{"formula": "MoW2SiC4", "sg": "P3m1", "xc": "DFT-HSE06", "remark": "without LO-TO splitting", "highest phonon wavenumber at q = 0 (without LO–TO splitting) [cm-1]": 810}
{"formula": "V5Pd", "sg": "Cmmm", "case": "-2.25% uniaxial strain along [001]", "xc": "DFT-r2SCAN", "remark": "without LO-TO splitting", "highest phonon wavenumber at q = 0 (without LO–TO splitting) [cm-1]": 295}
{"formula": "ordered In0.2Ga0.8P0.6Sb0.4", "sg": "R3m", "xc": "DFT-r2SCAN", "remark": "without LO-TO splitting", "highest phonon wavenumber at q = 0 (without LO–TO splitting) [cm-1]": 360}
{"formula": "hexagonal molybdenum monophosphide", "case": "biaxially strained by +2% in the (11-20) plane, cell otherwise fixed", "experiment": "unstrained MoP (P-6m2): highest zone-centre phonon = 409 cm⁻¹ (single crystal, Raman at room temperature)", "xc": "HISS", "remark": "without LO-TO splitting", "highest phonon wavenumber at q = 0 (without LO–TO splitting) [cm-1]": 413}
{"formula": "In2La4O", "sg": "I4/mmm", "xc": "DFT-PBEsol", "remark": "without LO-TO splitting", "highest phonon wavenumber at q = 0 (without LO–TO splitting) [cm-1]": 343}
{"formula": "Sn2Pb2MgTe5", "sg": "Imm2", "xc": "DFT-r2SCAN", "remark": "without LO-TO splitting", "highest phonon wavenumber at q = 0 (without LO–TO splitting) [cm-1]": 180}
{"formula": "HgMgSe2", "sg": "Pmc21", "xc": "DFT (LDA)", "remark": "without LO-TO splitting", "highest phonon wavenumber at q = 0 (without LO–TO splitting) [cm-1]": 293}
{"formula": "Sn3TeSe5", "sg": "R3", "case": "+0.75% (0001) biaxial strain", "xc": "rVV10", "remark": "without LO-TO splitting", "highest phonon wavenumber at q = 0 (without LO–TO splitting) [cm-1]": 205}
{"formula": "TlBiS2 (thallium bismuth disulfide)", "sg": "R3m", "case": "using the TlBiSe2 cell parameters", "xc": "DFT-HSE06", "remark": "without LO-TO splitting", "highest phonon wavenumber at q = 0 (without LO–TO splitting) [cm-1]": 232}
{"formula": "GeS2", "sg": "Fdd2", "case": "-1.6% uniaxial strain along [010]", "xc": "DFT-r2SCAN", "remark": "doubtful: it relaxed to a cell whose proportions differ from the given one's by over 8%; without LO-TO splitting", "highest phonon wavenumber at q = 0 (without LO–TO splitting) [cm-1]": 432}
{"formula": "Mg5CaAs4", "sg": "P-3m1", "xc": "DFT-HSE06", "remark": "without LO-TO splitting", "highest phonon wavenumber at q = 0 (without LO–TO splitting) [cm-1]": 288}
{"formula": "InNiZr2", "sg": "P4/mmm", "xc": "PET-OMat-S (machine-learned potential)", "remark": "without LO-TO splitting", "highest phonon wavenumber at q = 0 (without LO–TO splitting) [cm-1]": 158}